First-principles data

Ga2Nb3 [P4/mbm]
functional: PBEsol
D(E) averaged from about 0.2 eV below to about 0.2 eV above E_F: 0.398 states/eV per atom

PdCo [R-3m]
functional: r2SCAN
D(E) averaged from about 0.2 eV below to about 0.2 eV above E_F: 0.993 states/eV per atom
mean Fermi speed: 3.906 10⁵ m/s
spin polarization ratio near the Fermi energy: -74.35 %
largest local spin magnetic moment μ_spin: 2.115 μ_B
observed: PdCo (alloy, Fm-3m): ordered moment 2 μB (for Co, neutron diffuse scattering)

Ru3Te4 [R-3m]
functional: OFR2
D(E) averaged from about 0.2 eV below to about 0.2 eV above E_F: 0.786 states/eV per atom

AgSe [I4/m]
functional: HSE12s
D(E) averaged from about 0.2 eV below to about 0.2 eV above E_F: 0.290 states/eV per atom

ZrTiCo2 [Fm-3m], -1.6% biaxial strain in the (111) plane
functional: WC
D(E) averaged from about 0.2 eV below to about 0.2 eV above E_F: 1.131 states/eV per atom
mean Fermi speed: 2.753 10⁵ m/s
spin polarization ratio near the Fermi energy: 9.59 %
largest local spin magnetic moment μ_spin: 0.815 μ_B

cubic LaTiO3 [Pm-3m], at 16 GPa
functional: r2SCAN
D(E) averaged from about 0.2 eV below to about 0.2 eV above E_F: 0.370 states/eV per atom

AlPt4Fe3 [Pmmm]
functional: LDA
D(E) averaged from about 0.2 eV below to about 0.2 eV above E_F: 0.687 states/eV per atom
spin polarization ratio near the Fermi energy: -37.70 %
largest local spin magnetic moment μ_spin: 2.801 μ_B
magnetocrystalline anisotropy per atom (positive favours an easy axis over an easy plane): -0.602 meV per atom
magnetocrystalline anisotropy energy per unit volume (positive values favor an easy axis): -7.276 MJ/m³
orbital moment m_orb of the most strongly magnetic element: 0.067 μ_B

Cu3FeHf4 [Pmmm]
functional: r2SCAN-L
D(E) averaged from about 0.2 eV below to about 0.2 eV above E_F: 0.960 states/eV per atom